Calculated properties

Crystal & Space group & System & Method & Remark & Result & measured \\
\hline
GaCo$_6$InN$_2$ & No. 123 & - & DFT (PBEsol) & - & volumetric mass density 8.991 g/cm3; mean nearest-neighbor separation 2.018 Å; lattice parameter along the a axis 3.736 Å; c 7.490 Å; average distance from the Ga site to its 12 nearest neighbors 2.590 Å & - \\
Hf$_3$TiSe$_8$ & - & sheet, uniaxial strain of +1% in the sheet plane, transverse to the shortest primitive vector & DFT (PBE) & doubtful: the gap is so narrow that the bands may be inverted & directionally averaged hole effective mass (harmonic mean) 0.150 mₑ & - \\
Hg$_2$AsCl & No. 156 & - & DFT (PBE) & doubtful & mean nearest-neighbor separation 2.672 Å & - \\
titanium ditelluride (TiTe$_2$) & - & sheet & DFT (PBEsol) & - & DOS within ~0.2 eV of E$_F$ 0.493 states/eV per atom; average in-plane Young's modulus Y$_{2D}$ 42.11 N/m & - \\
anatase TiO2 & I41/amd & - & DFT-LDA & - & energy relative to the Pbca phase 3.93 meV/atom & - \\
tantalum pentoxide (Ta$_2$O$_5$) & No. 12 & -1.6% uniaxial strain parallel to [010] & HSE06@PBE & - & calculated minimum vertical band gap 5.191 eV & unstrained Ta2O5 (Amm2): band gap 4.0 eV (powder, diffuse reflectance) \\
BaSrZr$_2$O$_6$ & No. 38 & (001)-plane biaxial strain: +3.6% & HSE06@PBE & - & calculated band gap 4.71 eV & - \\
HfZr3O8 & Amm2 & +1% biaxial strain in the (010) plane, other dimensions held & DFT (PBEsol) & - & electron effective mass m* 0.81 mₑ & - \\